r2SCAN run on Gd2Ir3Ge5 (Ibam, no. 72) finished: volume = 18 Å³/atom
r2SCAN+rVV10 run on Cs2SnTe4 (Pnma) finished: volume = 42 Å³/atom
r2SCAN run on Mg5Cu4Ag (P4/mmm, no. 123) finished: volume = 16 Å³/atom
r2SCAN+rVV10 run on Sm2SeCl4 (C2/c, no. 15) finished: volume = 25 Å³/atom
r2SCAN+rVV10 run on C11H13N3O8 (P-1, no. 2) finished: volume = 9 Å³/atom
r2SCAN run on Sc6Ni2Al (Immm) finished: volume = 20 Å³/atom
r2SCAN run on Yb2SnNbO6 (C2/m, no. 12) finished: volume = 14 Å³/atom
r2SCAN+U run on Sr3GdCoO6 (R-3c, no. 167) finished: volume = 14 Å³/atom
r2SCAN run on Sr3PdCu3 (C2/m, no. 12) finished: volume = 26 Å³/atom
r2SCAN+rVV10 run on C10H18N2O2 (P-1) finished: volume = 9 Å³/atom
r2SCAN+rVV10 run on CsAgHgSe2 (Cmme, no. 67) finished: volume = 30 Å³/atom
r2SCAN+rVV10 run on Y4MgTe5 (I4/m, no. 87) finished: volume = 28 Å³/atom
r2SCAN run on Ni4Ir3 (I4/mmm) finished: volume = 12 Å³/atom
r2SCAN run on CuMnSe2 (P1, no. 1) finished: volume = 20 Å³/atom
r2SCAN+rVV10 run on barium triselenide (Pc, no. 7) finished: volume = 32 Å³/atom; vs experimental value: BaSe3 (P-421m): volume 28.15 Å³/atom (diffraction)
r2SCAN run on Mg2InAl (I4/mmm, no. 139) finished: volume = 21 Å³/atom
r2SCAN+rVV10 run on C2H16N4O18P2U2 (P-1, no. 2) finished: volume = 10 Å³/atom
r2SCAN run on Pd3Ge (Cmcm, no. 63) finished: volume = 15 Å³/atom
r2SCAN run on Mn6NiRh5 (Immm, no. 71) finished: volume = 14 Å³/atom
r2SCAN run on Mn2PtN (Pmmn, no. 59) finished: volume = 12 Å³/atom
r2SCAN run on MgZn2O3 (Immm, no. 71) finished: volume = 10 Å³/atom
r2SCAN+rVV10 run on Ba6SbS2Cl3 (C2/m) finished: volume = 34 Å³/atom
r2SCAN run on MnP-type palladium monogermanide (Pnma, no. 62) finished: volume = 16 Å³/atom; vs experimental value: volume 15.75 Å³/atom (diffraction)
r2SCAN+rVV10 run on Ba2MgBr6 (P21/c, no. 14) finished: volume = 32 Å³/atom